Simulation summary

1. monoclinic ordered CdS0.25Se0.5Te0.25 (No. 6), neutral Cd vacancy (V_Cd) (site 3 of 4), simulation box of 32 atoms: DFT (LDA) (remark: doubtful: the moment doesn't fit the electron count, so bands are partly filled on this k-mesh) net magnetic moment of the simulation cell (spin only) 0.518 μ_B, largest local spin magnetic moment μ_spin 0.055 μ_B
2. orthorhombic antimony selenoiodide (No. 62): PBE+D3(BJ) cell length a 8.619 angstrom, lattice parameter b 4.110 angstrom, lattice constant c 10.41 angstrom, crystallographic density Dx 5.903 g/cm^3, avg. NN distance rNN 2.819 angstrom, average distance d_avg from Se to the 3 nearest atoms 2.751 angstrom; vs expt.: a = 8.708, b = 4.131, c = 10.422 Å (on the paper's own axes), density = 5.88 g/cm³ (298 K, X-ray)
3. C14 YOs2 (No. 194): DFT-r2SCAN density of states within about 0.4 eV of the Fermi energy 0.873 states/eV per atom
4. tetragonal SiAl7 (No. 123), substitutional Hg on the Si site (Hg_Si), 1 in every 8 substituted: DFT-PBE density of states within about 0.4 eV of the Fermi energy 0.404 states/eV per atom
5. corundum-type In2O3 (R-3c), Ce substituting for In, 1 in 12: DFT-PBEsol (remark: doubtful) net magnetic moment of the simulation cell (spin only) 0.408 μ_B, largest local spin magnetic moment μ_spin 0.449 μ_B
6. wurtzite AlP (P63mc), (10-10) surface, 13.4 Å film: MACE-MPA-0 (machine-learned potential) E_surf 0.78 J/m2
7. Zr3Ge3N8 (R-3m): DFT-PBE average high-frequency dielectric constant 9.275
8. hexagonal AlVC2 (No. 186), (11-20) facet, film 6.6 angstroms in thickness: revPBE E_vac − E_VBM 4.25 eV
9. trigonal In4GaAlN6 (No. 156), neutral N vacancy (V_N) (site 6 of 6), simulation box of 36 atoms: PBE+D3(BJ) computed width of the largest electronic gap close to EF 0.565 eV, computed occupied-unoccupied gap 0.000 eV
10. triclinic ordered Sn0.75Ge0.25S1.5Se0.5 (No. 1): DFT-PBEsol average high-frequency dielectric constant 6.422, n∞ (orientational average) 2.534
11. monoclinic ordered InP0.6Sb0.4 (No. 8), neutral antisite P on the In sublattice (P_In) (site 5 of 5), relative to the pure elements, supercell of 30 atoms: DFT-PBEsol formation energy 2.16 eV
12. W2Mo (I4/mmm), (001) surface, 9.4 Å film: DFT-PBEsol density of states within about 0.2 eV of the Fermi energy 1.028 states/eV per atom